Simulation summary

tetragonal Hf2HF [P-4m2, no. 115], at 6 GPa / r2SCAN / density of states within about 0.2 eV of the Fermi level: 0.458 states/eV per atom / mean Fermi velocity: 3.504 10⁵ m/s
PbO-type iron(II) telluride / PET-OMat-S (machine-learned potential) (remark: doubtful: it includes the strain energy of another functional's geometry) / formation energy: -0.06 eV per atom
Pb2Nb2O7 [Fd-3m], -1.6% biaxial strain in the (001) plane / PBE (remark: doubtful) / hole mass (harmonic mean over directions): 1.677 m_e
rhombohedral Ta2Mo2O11 [R-3m, no. 166] / r2SCAN+D3(BJ)-ATM (remark: doubtful: it includes the strain energy of another functional's geometry) / formation energy: -2.56 eV per atom
tungsten diselenide (WSe2), two-dimensional crystal / r2SCAN / ionization potential: 5.34 eV
layered perovskite Sr2MoO4 [I4/mmm], -0.8% biaxial strain in the (100) plane / PBEsol / density of states within about 0.2 eV of the Fermi level: 0.361 states/eV per atom / energy relative to the unstrained cell: 1.880 meV/atom / mean in-plane stress, positive in tension: -2.710 GPa
tetragonal indium bismuthide (InBi) [P4/nmm, no. 129], +2.4% uniaxial strain along [001] / PBE+D3(BJ) / density of states within about 0.2 eV of the Fermi level: 0.267 states/eV per atom / mean Fermi velocity: 6.670 10⁵ m/s / energy relative to the unstrained cell: 1.488 meV/atom / uniaxial stress, positive in tension: 0.593 GPa
A-lanthana, +2.25% biaxial strain in the (0001) plane, other dimensions held / PBE+D3(BJ) / theoretical band gap: 3.64 eV [measured: unstrained La2O3 (P-3m1): band gap 6.0 eV (indirect, approximate)]
orthorhombic Ni3Cu3Sn2 [Pmm2, no. 25], +2.4% biaxial strain in the (001) plane / LDA / density of states within about 0.2 eV of the Fermi level: 0.483 states/eV per atom / energy relative to the unstrained cell: 9.118 meV/atom / mean in-plane stress, positive in tension: 4.768 GPa
AgPO3 [R3m] / HSE06@PBE / theoretical smallest direct gap: 3.447 eV
tetragonal ordered Cs0.5K0.5Au [P4/mmm, no. 123] / PBE / elastic constant C33: 16.83 GPa / elastic constant C44: 6.88 GPa
trigonal Cu2GaAlO4 [P-3m1, no. 164], on the lattice of Cu2InAlO4 / HSE06 / theoretical band gap: 2.17 eV [measured: unstrained CuAl0.5Ga0.5O2 (alloy, R-3m): band gap 2.84 eV (optical absorption)]